formula; space group; method; remark; result; expt.
Cu₃HgMnSbO₆; P1, no. 1; r2SCAN+U; -; "ρ 6.87 g/cc; E_compound − E_competing phases 91 meV per atom"; -
Mg₄NiMn₃O₈; C222, no. 21; r2SCAN+U; -; elastic modulus (E) 250 GPa; -
CoAgAs; P2₁/m, no. 11; r2SCAN+rVV10; the magnetic order is undecided; magnetic moment per atom 0.08 μ_B/atom; -
SnSbTe; R-3m; r2SCAN+rVV10; -; B0 29 GPa; -
Zn₂Al₂O₅; Pmc2₁, no. 26; DFT-r2SCAN; -; volume per atom 10.1 A^3/atom; -
Nb₃Ag₅; Cmmm, no. 65; DFT-r2SCAN; the magnetic order is undecided; magnetic moment per atom 0.00 μ_B/atom; -
Ba(BF₄)₂(110); Fddd, no. 70; DFT-r2SCAN; -; E_surf 0.22 J m⁻²; -
B3 BeS; -; the RPA on formation and cohesion (on r2SCAN's orbitals); -; "ACFDT-RPA formation energy -1.33 eV per atom; E_coh (RPA) 4.29 eV per atom"; formation enthalpy = -56.1 kcal/mol (sphalerite, powder), cohesive energy = 200 kcal/mol (four-coordinate structure)
Fe₂Rh; P3̄m1, no. 164; DFT-r2SCAN; -; "ρ 9.22 g/cc; E_compound − E_competing phases 2 meV per atom; energy of cohesion 5.12 eV per atom; N(EF) 0.22 per eV per atom"; -
Sr₂N₂S; P4₂/mmc, no. 131; DFT-r2SCAN; -; volume per atom 20.4 A^3/atom; -
Ti₂GeO₅; Imma, no. 74; r2SCAN+U+rVV10; -; enthalpy of formation -2.80 eV per atom; -
antifluorite Rb2Se; Fm-3m; LAK; -; volume per atom 43.2 A^3/atom; volume = 42.97 Å³/atom (diffraction)